Computed values

Calculations on TlIn3F6 [P4/mmm, tetragonal] with r2SCAN+rVV10 yield an elastic shear modulus of 10 GPa and a Young's modulus of 28 GPa.

With hybrid DFT (HSE06), we obtain for SrMoO4 [P21/c, monoclinic] (temperature: 300) a largest principal value of the lattice thermal conductivity tensor at 300 K (HSE06, phonon BTE) of 1.05 W/m-K, a HSE06-BTE average κ_lat at 300 K with no isotope scattering of 0.89 W/m-K, a proportion of heat-carrying phonon scattering due to 4-phonon interactions at 300 K (Peierls-Boltzmann equation, HSE06 hybrid functional) of 16.7 %, a phonon mean free path at 50% cumulative lattice thermal conductivity at 300 K (BTE, HSE06) of 3.9 nm, an a-axis lattice thermal conductivity at 300 K (BTE, HSE06) of 0.68 W/m-K and a κ_L along b at 300 K (BTE, HSE06) of 0.93 W/m-K. In experiments on SrMoO4 (I41/a), the thermal conductivity is 4.2 W/(m K) (in the basal plane, 300 K).

Calculations on CdAsP [P41212] (temperature: 600, bands: hse06, carriers: electrons, doping: 19) with perturbation theory (r2SCAN) yield an ε_∞ (AMSET input) of 9.5.

Calculations on downeyite (SeO2) with r2SCAN+rVV10 yield a net magnetic moment μ of 0.00 Bohr magnetons per atom.

With r2SCAN0, we obtain for Lu4Be3O9 [P21/c, monoclinic] a calculated VBM–CBM gap of 6.65 eV.

With r2SCAN+rVV10, we obtain for RhSi4O8N2Br(012) surface [P21/m, monoclinic] (remark: perhaps lowered by a distortion) a surface energy per unit area of 0.66 J/m2.

With r2SCAN+rVV10, we obtain for Sn3IrF3 [R-3c] a ρ of 7.63 g/cc, a decomposition energy (negative if stable) of -40 meV per atom and an atomisation energy per atom of 4.63 eV/atom.

With Boltzmann equation in the hybrid HSE06, we obtain for BeSeO4 [I-4, tetragonal] (temperature: 300) an average κ_L at 300 K (HSE06, BTE) of 14.56 W/m-K, a smallest eigenvalue of κ_lat (HSE06, phonon BTE, T = 300 K) of 11.18 W/m-K, a ratio of largest to smallest principal lattice thermal conductivity at 300 K from the phonon Boltzmann equation at the HSE06 level of 1.45, an average phonon linewidth-to-frequency ratio at 300 K from the Boltzmann transport equation with HSE06 of 1.33 % and a relative weight of the Wigner coherence term in κ_lat at 300 K (BTE with the HSE06 hybrid functional) of 0.97 %.

Calculations on ZnGaAl2(210) surface [P4/mmm, tetragonal] with r2SCAN+rVV10 yield a surface energy per unit area of 0.99 J/m2.

Calculations on Li3Cd2SiAs(201) surface [P-4m2, tetragonal] with DFT (r2SCAN) (remark: may be polar) yield a surface energy per unit area of 0.66 J/m2.

With DFT (r2SCAN), we obtain for the (110) surface of Zr3SnO8 [I-42m] a surface energy per unit area of 1.68 J/m2.

With DFT (r2SCAN), we obtain for Ca4IrIn [C2/c, monoclinic] a ratio of the second-largest to the largest principal plasma energy of 0.89, a solar absorptivity of a planar surface of 42 %, a T_vis (daylight, 10 nm thick film) of 42 %, a quasi-static Q_LSPR (−ε_1/ε_2) at 633 nm of 0.64, a reflectance R at λ = 633 nm of 62 % and a polarization-dependent reflectance difference (633 nm) of 5 points.

With HSE06+D3, we obtain for InGeAsSe [R3m] a calculated VBM–CBM gap of 0.70 eV.

With DFT (r2SCAN), we obtain for pyrochlore Gd2Ge2O7 (remark: without LO-TO splitting) a highest phonon wavenumber at q = 0 (without LO–TO splitting) of 725 cm^-1.

Calculations on Ge4Te5 [P-3m1, trigonal] (spin-orbit: if heavy) with Eliashberg theory (on r2SCAN's linear response, with PBEsol's spin-orbit correction) yield a r2SCAN-based isotropic Migdal–Eliashberg critical temperature corrected for spin-orbit interaction where applicable of 4.0 K, an anisotropic Eliashberg T_c (r2SCAN, with any spin-orbit correction) of 4.3 K, an electron-phonon coupling strength of 0.93, an ω_ln of 6.9 meV, a linear specific heat coefficient γ_el (r2SCAN, incl. any SOC correction) of 24.31 mJ/(mol K²) and a clean-limit London penetration depth (r2SCAN, with any spin-orbit correction) of 88 nm.

With DFT (r2SCAN), we obtain for ScZr2N3 [I4/mmm, tetragonal] an elastic shear modulus of 176 GPa and a Young's modulus of 427 GPa.

Calculations on orthorhombic Y3Ge5 with DFT (r2SCAN) yield an elastic shear modulus of 46 GPa and a Young's modulus of 116 GPa.

With DFT (r2SCAN), we obtain for Ag2SiTe2Se(010) surface [Cmc21, orthorhombic] a surface energy per unit area of 0.20 J/m2.

With DFT (r2SCAN), we obtain for LiPdH2 [P4/mmm, tetragonal] a mean atomic volume of 8.8 A^3/atom.

Calculations on Mg7NiO8 [P4/mmm, tetragonal] with r2SCAN+U yield a ρ of 3.99 g/cc and a decomposition energy (negative if stable) of 1 meV per atom.

Calculations on Y4N3S [R-3m, rhombohedral] with r2SCAN+rVV10 yield a minimum plasma energy over polarizations of 2.26 eV, a ratio of the second-largest to the largest principal plasma energy of 1, a solar absorptivity of a planar surface of 57 %, a T_vis (daylight, 10 nm thick film) of 94 %, a quasi-static Q_LSPR (−ε_1/ε_2) at 1064 nm of 1.69 and a reflectance R at λ = 1064 nm of 77 %.

Calculations on Pd3As2Se8 [P-3m1, trigonal] with r2SCAN+rVV10 yield a formation energy of -0.16 eV/atom.

With r2SCAN+rVV10, we obtain for Hg3SeS2 [Pnma, orthorhombic] a mean atomic volume of 27.0 A^3/atom.

Calculations on Li3Sc3Mo4S14 [P1] with DFT (r2SCAN) yield a mean atomic volume of 19.6 A^3/atom.

With hybrid DFT (HSE06), we obtain for B3 MgTe (temperature: 300) a component of the lattice thermal conductivity tensor along c at 300 K (DFT-HSE06, BTE) of 17.78 W/m-K.

Calculations on Sr2Ca2Bi3PaO12 [P1] with hybrid DFT (HSE06) yield a mean atomic volume of 15.2 A^3/atom.

With DFT (r2SCAN), we obtain for Ga2TiO5 [Pnma] an elastic shear modulus of 54 GPa and a Young's modulus of 143 GPa.

With DFT (r2SCAN), we obtain for BiSc5Se4 [Immm, orthorhombic] an elastic shear modulus of 43 GPa and a Young's modulus of 109 GPa.

With DFT (r2SCAN), we obtain for CuAu2TaTe4 [P42/n, tetragonal] a bulk elastic modulus of 18 GPa.

With r2SCAN+rVV10, we obtain for MgZnO2 [Pnma, orthorhombic] a formation energy of -2.25 eV/atom.

Calculations on GaAlSe3 [P-3m1, trigonal] with r2SCAN+rVV10 yield a mean atomic volume of 23.3 A^3/atom.

With DFT (r2SCAN), we obtain for NaBaBr3(130) surface [Cmcm, orthorhombic] a surface energy per unit area of 0.21 J/m2.